Computed values

r2SCAN+U run on Li2CeCoF8 [Cmmm] finished: electron density of states mass = 40 m_e, effective density of conduction states at 300 K = 6.4e+21 per cm³, distance to the next conduction band of its spin = 0.15 eV, distance to the conduction bottom of the other spin = 0.01 eV, hole density of states mass = 17 m_e, effective density of valence states at 300 K = 1.8e+21 per cm³
r2SCAN+rVV10 run on Pa2SI8 [C2/m] finished: mean Bader charge (Pa) = 2.17 e, mean Bader charge (S) = -0.92 e, mean Bader charge (I) = -0.43 e
r2SCAN+U run on Sr2LaTi2O7 [Cm] finished: electrons per atom (filled shells, O 2p) = 5.0, band centre from the Fermi level (filled shells, O 2p) = -5.26 eV
r2SCAN+rVV10 run on Ba4GeSiS8 [Pmc21] finished: mean Bader charge (Ba) = 1.53 e, mean Bader charge (Ge) = 1.43 e, mean Bader charge (Si) = 2.73 e, mean Bader charge (S) = -1.28 e
DFT (r2SCAN) run on Sr3Ag2Sc2O5S2 [I4/mmm] finished: shear modulus = 48.5 GPa, Young's modulus = 124 GPa, Poisson ratio = 0.28, density = 5.16 g/cm³, hydrostatic bulk modulus = 89.2 GPa, universal anisotropy index = 0.39
DFT (r2SCAN) run on Er2Pd2Pb [P4/mbm] finished: volume = 22 Å³/atom; vs measured: volume = 21.52 Å³/atom (diffraction)
DFT (r2SCAN) run on CaNiPtGe2 [I-4m2] finished: colour CIELAB (L*) = 70, colour CIELAB (a*) = 7, colour CIELAB (b*) = -3, colour CIELAB (C*) = 8
DFT (r2SCAN) run on Y5P4S [I4/m] finished: interband ε2 (0.5 eV) = 2.0, interband ε2 (0.75 eV) = 0.76, interband ε2 (1 eV) = 0.43, interband ε2 (1.25 eV) = 0.19, interband ε2 (1.5 eV) = 0.30, interband ε2 (2 eV) = 6.1